Calculations on Ca₃PbSe₄ in Pmmm, No. 47 with r²SCAN yield a formation energy per atom of -1.90 eV per atom. Calculations on AuAgZn₂ in Fm3̄m, No. 225 with SevenNet-l3i5 (machine-learned potential) yield a cell volume per atom of 16.2 Å³/atom. In the lab, it shows a volume of 15.60 Å³/atom (diffraction).